Calculated properties

CoTiAl (space group No. 216) was studied in r²SCAN, where its density equals 4.506 g cm⁻³, its avg. NN distance rNN equals 2.520 Å, its a-axis lattice constant equals 5.821 Å and its Ti-site bond length averaged over the 8 nearest neighbours equals 2.520 Å.
CoRuSi2 (space group No. 99) (at 12 GPa) was studied in PBEsol, where its volume per atom equals 11 Å3/atom.
ilmenite TiFeO3 (+1% uniaxial deformation along [0001]) was studied in PBEsol, where its volume per atom equals 10 Å3/atom. Experiment gives unstrained TiFeO3 (R-3) a volume of 10.53 Å³/atom (diffraction).
Ba2Cr2MnO8 (space group No. 12) was studied in PBE+U, where its enthalpy of formation equals -2.4 eV per atom.
RbBr (space group No. 221) (+4.5% [001]/[110] shear strain) was studied in MACE-MPA-0 (machine-learned potential), where its energy relative to the unstrained structure equals 1.364 meV atom⁻¹ and its shearing stress equals 0.261 GPa.
Within PBEsol, CoPtSi4 (space group No. 166) (keeping the CoNiSi4 lattice) is found to have a mean density of states in a window of roughly ±0.4 eV centred on EF of 0.172 states/eV per atom.
ordered ZnS0.5Se0.5 (space group No. 156) ((0001) biaxial strain, ε = -4.5%) was studied in GW (G0W0@LDA), where its computed minimum direct band gap equals 1.987 eV.
Within r²SCAN, SbCoO3 (space group No. 62) is found to have a largest on-site spin moment of 2.630 Bohr magnetons.
Within PBE, ZrTaF6 (space group Fm-3m) is found to have an enthalpy of formation of -2.9 eV per atom.
Within PBEsol, C54-TiSi2 (at 6 GPa) is found to have a longest center-to-vertex distance in the Si coordination polyhedron of 2.730 Å and a volumetric change of -3.602 %.
ordered SnS0.6Se1.4 (space group No. 156) ((0001) biaxial strain, ε = +3%) was studied in rev-vdW-DF2, where its energy relative to the unstrained structure equals 14.57 meV atom⁻¹ and its ⟨σ∥⟩ (tension positive) equals 2.936 GPa.
Within PBEsol, MoSn3S8 (space group R-3m) (remark: not the ground state) is found to have a net magnetization of 0.1 μB/atom.
Within PBEsol, InAgO (space group No. 67) (at 15 GPa) (remark: doubtful) is found to have an a-axis lattice constant of 6.895 Å.
Within PET-OMAD-S (machine-learned potential), SiSeH2 (space group No. 123) is found to have a volume per atom of 13 Å3/atom.
Within LDA, hcp Ag (+0.5% uniaxial deformation along [0001]) is found to have a softest optical mode frequency at q = 0 (negative if unstable) of 73.18 cm^-1.
Within SCAN, WMoCo5Ir (space group No. 38) is found to have a net magnetization of 0.5 μB/atom.